First-principles data

TaW5Mo2 (space group Pm) / EAM (force field) / bulk modulus B 283 GPa
BaSrRu2O6 (space group Amm2) / MACE-MPA-0 (machine-learned potential) / bulk modulus B 144 GPa
YNbPt2 (space group Amm2) / SevenNet-0 (machine-learned potential) / bulk modulus B 135 GPa
B3 TiN / GGA-PBEsol / bulk modulus B 216 GPa [lab value: TiN (Fm-3m): bulk modulus = 292 GPa]
Pb2Ge3C5 (space group C2) / MACE-MPA-0 (machine-learned potential) / bulk modulus B 181 GPa
ZnSe (space group P63mc), on the lattice of ZnS / PET-MAD-S 1.6 (machine-learned potential) / bulk modulus B 119 GPa [lab value: unstrained ZnSe (F-43m): bulk modulus = 64.9 GPa (polycrystal, ultrasonic pulse-echo overlap)]
YMoSi (space group P4/nmm) / SevenNet-0 (machine-learned potential) (remark: doubtful: the cell is unstable against strain in DFT) / bulk modulus B 85 GPa
Ti3VO8 (space group C2/m) / SevenNet-0 (machine-learned potential) / bulk modulus B 199 GPa